First-principles data

Crystal	Space group	Case	Theory	Remark	Result	experiment
MgZnO2	#129	-	PBEsol+U	-	calculated smallest direct gap 3.018 eV	MgZnO2 (alloy, P63mc): band gap 4.5 eV (film)
SrMg2Bi2	I4/mmm	+2% biaxial strain in the (001) plane	HSE06	doubtful: the gap is so narrow that the bands may be crossed or inverted	calculated smallest direct gap 0.313 eV	-
Al5PBi2Sb2	#160	-0.8% equibiaxial strain in (0001)	HISS	-	calculated smallest direct gap 0.817 eV; energy relative to the unstrained cell 1.496 meV/atom; mean in-plane stress, positive in tension -1.082 GPa	-
Li2SrO2	#164	-	B1WC	-	calculated smallest direct gap 5.774 eV	-